Q: What does optB86b-vdW give for CrB-type YGe?
A: The volume per atom is 22.4 Å^3/atom.

Task: estimate the vdW-DF-cx result for indium(II) sulfide in P3m1.
Answer: volume per atom 29.9 Å^3/atom
Experiment gives InS (Pnnm) a volume of 23.29 Å³/atom (diffraction).

Task: estimate the HSE06+D3 result for Ag$_{2}$CdSnSe$_{2}$S$_{2}$ in C2.
Answer: volume per atom 25.2 Å^3/atom

Q: What does r2SCAN+rVV10 give for InSiS3 in P-31m?
A: The volume per atom is 21.9 Å^3/atom.

Task: estimate the rev-vdW-DF2 result for GeSbTe$_{3}$ in R3m.
Answer: volume per atom 30.0 Å^3/atom

Task: estimate the r2SCANh result for cesium tetraperoxotungstate(VI) in P2$_{1}$/c.
Answer: volume per atom 18.1 Å^3/atom

Task: estimate the r2SCAN meta-GGA result for Cd$_{3}$BeS$_{4}$ in Pmn2$_{1}$.
Answer: volume per atom 22.1 Å^3/atom

Task: estimate the r2SCAN meta-GGA result for LiNbO3-type ZnSnO3 in R3c.
Answer: volume per atom 11.3 Å^3/atom

Task: estimate the HSE06 hybrid DFT result for LaInO in Cmcm.
Answer: volume per atom 23.9 Å^3/atom

Task: estimate the r2SCAN+rVV10 result for Mg2SnS4 in Pnma.
Answer: volume per atom 21.6 Å^3/atom

Q: What does r2SCAN+rVV10 give for Tb$_{3}$As$_{2}$S in Immm?
A: The volume per atom is 23.4 Å^3/atom.

Task: estimate the r2SCAN meta-GGA result for GaSnO$_{3}$ in P$\bar{3}$1m.
Answer: volume per atom 14.8 Å^3/atom